{"compound": "tetragonal Ba2TiMnSb4", "space_group": "#119", "system": "+2.25% shear strain between [110] and [001]", "method": "r²SCAN", "remark": "doubtful", "theoretical E_gap [eV]": 0.00}
{"compound": "orthorhombic GeTe", "method": "LDA", "G_Hill [GPa]": 45.55, "Young's modulus E in the Hill approximation [GPa]": 103.3, "isotropic Poisson ratio (VRH)": 0.134, "measured": "GeTe (R3m): shear modulus = 20 GPa (resonant ultrasound spectroscopy at room temperature), Young's modulus = 50.9 GPa (resonant ultrasound spectroscopy at room temperature), Poisson's ratio = 0.27 (resonant ultrasound spectroscopy at room temperature)"}
{"compound": "orthorhombic ordered Hf0.5Ti0.5Si2", "space_group": "#38", "system": "+1% uniaxial strain along [001]", "method": "GGA-PBEsol", "theoretical E_gap [eV]": 0.00}
{"compound": "monoclinic ordered Sn0.375Ge0.625", "space_group": "#6", "system": "+1% biaxial strain in the (001) plane, other dimensions held", "method": "GGA-PBEsol", "density of states within about 0.2 eV of the Fermi energy [states/eV per atom]": 0.125, "total energy per atom referenced to zero strain [meV per atom]": 1.870, "average in-plane stress (σxx + σyy)/2 (tensile > 0) [GPa]": 1.219}
{"compound": "wolframite-type MgWO4", "space_group": "#13", "system": "+0.8% biaxial strain in the (100) plane", "method": "PBE0@PBE", "theoretical min. direct gap [eV]": 5.876, "measured": "unstrained MgWO4 (wolframite, P2/c): band gap = 4.06 eV (direct, optical absorption)"}
{"compound": "orthorhombic Ni4Pd", "space_group": "#71", "method": "EAM (force field)", "G_Hill [GPa]": 61.21, "Young's modulus E in the Hill approximation [GPa]": 162.2}
{"compound": "β-tin Si", "space_group": "I41/amd", "system": "+1.2% uniaxial strain along [110]", "method": "GGA-PBEsol", "lattice parameter a [angstrom]": 4.795, "c [angstrom]": 2.625, "density [g/cm3]": 3.091, "average nearest-neighbor distance [angstrom]": 2.486, "d_min(Si–first shell) [angstrom]": 2.486, "maximum distance from Si to its first-shell neighbors [angstrom]": 2.625, "measured": "unstrained Si (phase not stated): density = 2.33 g/cm³ (p+ diffused layer)"}
{"compound": "Mn6RuPtN2", "space_group": "P4/mmm", "system": "-0.75% biaxial strain in the (001) plane", "method": "GGA-PBEsol", "remark": "doubtful", "density of states within about 0.2 eV of the Fermi energy [states/eV per atom]": 1.015, "spin polarization P close to the Fermi level [%]": 22.80, "max. atomic spin moment ms [μB]": 3.064, "total energy per atom referenced to zero strain [meV per atom]": 1.645, "average in-plane stress (σxx + σyy)/2 (tensile > 0) [GPa]": -1.856}
{"compound": "cubic BaTiO3", "space_group": "Pm-3m", "system": "-2.4% uniaxial strain along [110]", "method": "rigid-ion Morse (force field)", "remark": "without LO-TO splitting", "highest phonon wavenumber at q = 0 (without LO–TO splitting) [cm^-1]": 672, "measured": "unstrained BaTiO3 (tetragonal perovskite, P4mm): highest zone-centre phonon = 520 cm⁻¹ (powder, 300 K, Raman spectroscopy)"}
{"compound": "monoclinic Ge9Sn2Si", "space_group": "#8", "system": "+0.75% uniaxial strain along [001]", "method": "SevenNet-l3i5 (machine-learned potential)", "V/N [Å³/atom]": 25.2}
{"compound": "TiTaCo3Al3", "space_group": "Pmm2", "system": "at 3 GPa", "method": "GGA-PBEsol", "V/N [Å³/atom]": 13.0}
{"compound": "cubic Mn3S4", "space_group": "#227", "method": "HSE", "remark": "not the ground state", "theoretical E_gap [eV]": 0.00}
{"compound": "monoclinic HfVO4", "space_group": "#4", "system": "+3% biaxial strain in the (010) plane, other dimensions held", "method": "GGA-PBE", "remark": "doubtful", "total energy per atom referenced to zero strain [meV per atom]": 20.14}
{"compound": "ZrSSe", "space_group": "C2/m", "system": "-0.75% uniaxial strain along [010]", "method": "HSE06@PBE", "theoretical E_gap [eV]": 1.19, "measured": "unstrained ZrSSe (alloy, P-3m1): band gap = 1.32 eV (optical absorption)"}
{"compound": "cubic AlP", "space_group": "#205", "system": "on the lattice of AlAs", "method": "HSE", "theoretical min. direct gap [eV]": 1.562, "measured": "unstrained AlP (zincblende, F-43m): smallest direct gap = 3.62 eV (300 K, excitonic gap, photoluminescence)"}
{"compound": "orthorhombic In3AsSb2", "space_group": "#44", "method": "revPBE", "K0 [GPa]": 38}
{"compound": "rhombohedral WHfCSi", "space_group": "#160", "method": "r²SCAN", "remark": "doubtful", "density of states within about 0.2 eV of the Fermi energy [states/eV per atom]": 0.237}
{"compound": "tetragonal Sr2TiMnO6", "space_group": "#123", "system": "+1.5% shear strain between [110] and [001]", "method": "GGA-PBE", "remark": "not the ground state", "net magnetic moment μ [μ_B/atom]": 0.30}
{"compound": "IrCu3", "space_group": "Cmmm", "method": "PW91", "density of states within about 0.2 eV of the Fermi energy [states/eV per atom]": 0.679, "average Fermi velocity [10⁵ m/s]": 3.894}
{"compound": "orthorhombic ordered In0.5Al0.5As0.5Sb0.5", "space_group": "#25", "method": "GW (G0W0 from PBE)", "theoretical min. direct gap [eV]": 0.723}
{"compound": "K2MgH4", "space_group": "I4/mmm", "method": "GGA-PBEsol", "lowest Γ-point phonon frequency excluding acoustic modes (imaginary reported as negative) [cm^-1]": 111.7, "ε∞ (isotropic average)": 3.296, "static refractive index n(0) averaged over directions": 1.816, "optical anisotropy Δn (ne − no)": -0.032}
{"compound": "tetragonal NdOI", "space_group": "#129", "method": "GGA-PBEsol", "V/N [Å³/atom]": 24.3}
{"compound": "monoclinic Cd7SeSTe5", "space_group": "#8", "method": "PET-MAD-S 1.6 (machine-learned potential)", "lowest Γ-point phonon frequency excluding acoustic modes (imaginary reported as negative) [cm^-1]": 23.46}
{"compound": "HfO2", "space_group": "Pca21", "system": "+1% uniaxial strain along [100]", "method": "LDA", "total energy per atom referenced to zero strain [meV per atom]": 1.130, "applied uniaxial stress (σ > 0 for tension) [GPa]": 3.425}
{"compound": "4H-SiC", "space_group": "P63mc", "system": "started as P63mc (form 1)", "method": "GFN1-xTB (tight binding)", "ΔE relative to P3m1 [meV per atom]": 9.04}
{"compound": "trigonal ordered Sn0.5Si1.5Ge3Pb", "space_group": "#157", "method": "LDA", "V/N [Å³/atom]": 24.3}
{"compound": "orthorhombic PbPdS2", "space_group": "#74", "system": "at 4 GPa", "method": "PW91", "theoretical E_gap [eV]": 0.00}
{"compound": "hexagonal MnCoGe", "space_group": "#194", "system": "+2.4% biaxial strain in the (0001) plane", "method": "SevenNet-l3i5 (machine-learned potential)", "V/N [Å³/atom]": 12.7}
{"compound": "trigonal Ag9InSnBi", "space_group": "#156", "system": "+1% biaxial strain in the (0001) plane", "method": "GGA-PBE", "density of states within about 0.4 eV of the Fermi energy [states/eV per atom]": 0.335, "total energy per atom referenced to zero strain [meV per atom]": 0.944, "average in-plane stress (σxx + σyy)/2 (tensile > 0) [GPa]": 0.840}
{"compound": "trigonal ordered W0.5Mo0.5Se0.25Te1.75", "space_group": "#156", "method": "rVV10", "theoretical min. direct gap [eV]": 0.674}
{"compound": "LiNbO3-type ZnGeO3", "method": "GGA-PBEsol", "directional harmonic mean hole mass ⟨1/mh*⟩⁻¹ [m_0]": 2.445}
{"compound": "rhombohedral Ge2InSbTe5", "space_group": "#160", "method": "LDA", "V/N [Å³/atom]": 28.6}